Computed values

formula	space group	case	theory	remark	result	expt.
full-Heusler NbNi2Ga	-	-	GGA-PBEsol	-	stiffness matrix element C44 88.30 GPa; polycrystalline Poisson's ratio ν (Hill average) 0.400	-
RhAl	P63/mmc, no. 194	-	PET-OMat-S (machine-learned potential)	-	stiffness matrix element C44 61.00 GPa; polycrystalline Poisson's ratio ν (Hill average) 0.321; longitudinal acoustic velocity (polycrystalline average) 5.738 km s⁻¹; transverse wave speed cT in a polycrystalline solid 2.945 km s⁻¹; Debye temperature from elastic constants 405.3 K	-
Ru2IrNi	P-6m2, no. 187	-	PET-OMAD-S (machine-learned potential)	-	stiffness matrix element C44 114.7 GPa; polycrystalline Poisson's ratio ν (Hill average) 0.292; longitudinal acoustic velocity (polycrystalline average) 5.846 km s⁻¹; transverse wave speed cT in a polycrystalline solid 3.170 km s⁻¹; Debye temperature from elastic constants 448.8 K	-
Na	Im-3m	-	DFT-LDA	-	stiffness matrix element C44 7.04 GPa; polycrystalline Poisson's ratio ν (Hill average) 0.347	C44 4.26 GPa (bcc, single crystal), Poisson's ratio 0.342 (bcc)
ordered Sn0.5Si0.5O2	I-4, no. 82	-	PET-OMAD-S (machine-learned potential)	-	stiffness matrix element C44 21.03 GPa; polycrystalline Poisson's ratio ν (Hill average) 0.179; longitudinal acoustic velocity (polycrystalline average) 3.534 km s⁻¹; transverse wave speed cT in a polycrystalline solid 2.209 km s⁻¹; Debye temperature from elastic constants 277.3 K	-
B2AlAs3	I-4m2, no. 119	-	PET-OMAD-S (machine-learned potential)	-	stiffness matrix element C44 75.72 GPa; polycrystalline Poisson's ratio ν (Hill average) 0.253; empirically predicted hardness HV 9.372 GPa; longitudinal acoustic velocity (polycrystalline average) 6.380 km s⁻¹; transverse wave speed cT in a polycrystalline solid 3.670 km s⁻¹; Debye temperature from elastic constants 477.4 K	-
VZr2CN2	P3m1, no. 156	-	PET-OMAD-S (machine-learned potential)	-	stiffness matrix element C44 182.2 GPa; polycrystalline Poisson's ratio ν (Hill average) 0.252; longitudinal acoustic velocity (polycrystalline average) 8.006 km s⁻¹; transverse wave speed cT in a polycrystalline solid 4.608 km s⁻¹; Debye temperature from elastic constants 688.0 K	-
TiHfCN	P3m1	-	MACE-MPA-0 (machine-learned potential)	-	stiffness matrix element C44 93.05 GPa; polycrystalline Poisson's ratio ν (Hill average) 0.260; longitudinal acoustic velocity (polycrystalline average) 6.577 km s⁻¹; transverse wave speed cT in a polycrystalline solid 3.745 km s⁻¹; Debye temperature from elastic constants 555.1 K	TiHfCN (alloy, Fm-3m): Poisson's ratio 0.21 (sound velocity)
TiWN	P4/nmm, no. 129	-	PET-MAD-S 1.6 (machine-learned potential)	-	stiffness matrix element C44 102.7 GPa; polycrystalline Poisson's ratio ν (Hill average) 0.299; longitudinal acoustic velocity (polycrystalline average) 5.566 km s⁻¹; transverse wave speed cT in a polycrystalline solid 2.982 km s⁻¹; Debye temperature from elastic constants 433.6 K	-
WMoCuAl5	P4/mmm, no. 123	-	EAM (force field)	-	stiffness matrix element C44 44.85 GPa; polycrystalline Poisson's ratio ν (Hill average) 0.347; longitudinal acoustic velocity (polycrystalline average) 4.798 km s⁻¹; transverse wave speed cT in a polycrystalline solid 2.324 km s⁻¹; Debye temperature from elastic constants 307.5 K	-
RuTi	Pm-3m, no. 221	fixed RuAl cell	PW91	-	stiffness matrix element C44 106.1 GPa; polarization-averaged intraband plasma energy 5.304 eV; orientationally averaged ρλ figure of merit 13.17 10⁻¹⁶ Ω m²; polycrystalline Poisson's ratio ν (Hill average) 0.309; longitudinal acoustic velocity (polycrystalline average) 7.164 km s⁻¹; transverse wave speed cT in a polycrystalline solid 3.768 km s⁻¹	-
IrPtAl2	P4/mmm	-	PET-OMat-S (machine-learned potential)	-	stiffness matrix element C44 85.25 GPa; polycrystalline Poisson's ratio ν (Hill average) 0.334; longitudinal acoustic velocity (polycrystalline average) 4.831 km s⁻¹; transverse wave speed cT in a polycrystalline solid 2.413 km s⁻¹; Debye temperature from elastic constants 332.3 K	-
Pd	Fm-3m, no. 225	-	GGA-PBEsol	-	stiffness matrix element C44 77.67 GPa; polycrystalline Poisson's ratio ν (Hill average) 0.380; longitudinal acoustic velocity (polycrystalline average) 4.796 km s⁻¹; transverse wave speed cT in a polycrystalline solid 2.113 km s⁻¹; Debye temperature from elastic constants 290.6 K	C44 71 GPa (single crystal), Poisson's ratio 0.39 (fcc, 298 K, annealed), longitudinal speed of sound 4.599 km/s (298 K, quasi-isotropic), transverse speed of sound 1932 m/s, or 1.932 km/s (polycrystal, 293 K), Debye temperature 274 K (low-temperature value)
LuH2	Fm-3m, no. 225	fixed LaH2 cell	GGA-PBEsol	-	stiffness matrix element C44 25.59 GPa; polarization-averaged intraband plasma energy 4.229 eV; orientationally averaged ρλ figure of merit 17.45 10⁻¹⁶ Ω m²; polycrystalline Poisson's ratio ν (Hill average) -0.074; longitudinal acoustic velocity (polycrystalline average) 2.753 km s⁻¹; transverse wave speed cT in a polycrystalline solid 2.013 km s⁻¹	-
NbTiMo	I4mm	-	SevenNet-l3i5 (machine-learned potential)	doubtful: the cell is unstable against strain in DFT	stiffness matrix element C44 16.79 GPa; polycrystalline Poisson's ratio ν (Hill average) 0.430; longitudinal acoustic velocity (polycrystalline average) 5.045 km s⁻¹; transverse wave speed cT in a polycrystalline solid 1.770 km s⁻¹; Debye temperature from elastic constants 234.5 K	-
In2AlPAs2	I-4m2	-	PET-OMAD-S (machine-learned potential)	-	stiffness matrix element C44 38.69 GPa; polycrystalline Poisson's ratio ν (Hill average) 0.295; empirically predicted hardness HV 4.408 GPa; longitudinal acoustic velocity (polycrystalline average) 4.593 km s⁻¹; transverse wave speed cT in a polycrystalline solid 2.475 km s⁻¹; Debye temperature from elastic constants 279.8 K	-